Compound  Symmetry  Case  expt.  Theory  Result
yttrium chromium silicide (YCr₂Si₂)  I4/mmm  -  -  r²SCAN  electronic DOS in a window of about ±0.2 eV centered on the Fermi energy 0.401 states/eV per atom; largest single-site spin moment (m_max) 2.563 μ_B
low-temperature orthorhombic La₂CuO₄  -  -3% biaxial strain in the (001) plane  La2CuO4 (Cmce): a = 3.8 Å (on the paper's own axes); unstrained La2CuO4 (Cmce): density 7.03 g/cm³ (single crystal, annealed in N2)  r²SCAN  a-axis length 5.152 angstrom; unit cell dimension b 12.73 angstrom; cell length c 5.679 angstrom; theoretical density 7.229 g cm⁻³; mean nearest-neighbour distance 2.134 angstrom; shortest center-to-vertex distance in the La coordination polyhedron 2.293 angstrom
SrMg2P2O8  R3m  -  -  r²SCAN  effective mass of electrons 0.48 m_0
Cd₃Be₂Se₄Te  Imm2  -  -  HSE06  effective mass of electrons 0.16 m_0
Cu-Zn-Sn compound Cu₅Zn₄Sn  P4/mmm  -  -  LDA (VWN)  electronic DOS in a window of about ±0.2 eV centered on the Fermi energy 0.278 states/eV per atom
Ag4Hg5Al  P4/mmm  -  -  MS-B86bl  electronic DOS in a window of about ±0.2 eV centered on the Fermi energy 0.286 states/eV per atom
monoclinic Ag₂CO₃  -  +0.75% uniaxial strain along [100]  unstrained Ag2CO3 (P21/m): volume 12.57 Å³/atom (diffraction)  LAK  average volume per atom 13.3 Å³ per atom
RbMgAs  P4/nmm  -  -  PBEsol  frequency of the lowest Γ-point optical mode (negative values denote imaginary frequencies) 70.60 cm⁻¹